Simulation summary

crystal, space group, system, functional, result, observed
WMo2, C2/m, -, DFT (r2SCAN), lattice constant a 9.475 Å; lattice constant b 4.461 Å; lattice constant c 5.469 Å; density 13.22 g/cm³; mean distance to the nearest neighbour 2.731 Å; β of the conventional cell 125.2 °, -
SnBiSbTe4, -, "nanosheet, +1% biaxial strain in its plane", DFT (PBE), ionization energy 5.05 eV, -
Ba3Al2ZrO8, Cm, on the lattice of Ba3Al2TiO8, DFT (PBEsol), mean electron effective mass 0.79 m_e, -
cesium mercury selenide Cs2HgSe, Fm-3m, -, vdW-DF-C09, lowest optical phonon at the zone centre (negative if imaginary) 53.87 cm⁻¹, -
indium phosphide InP, P6_3mc, on the lattice of InAs, DFT (PBEsol), lowest optical phonon at the zone centre (negative if imaginary) 55.63 cm⁻¹, -
beta-GaS, P6_3/mmc, -, DFT-LDA, volume 20.7 Å³/atom, volume = 21.57 Å³/atom (diffraction)
Mg3AsH3, Pm-3m, -, DFT (PBEsol), formation energy -0.05 eV/atom, -
HfTaC2, P4/mmm, -, revPBE, density of states within about 0.2 eV of the Fermi level 0.271 states/eV per atom, -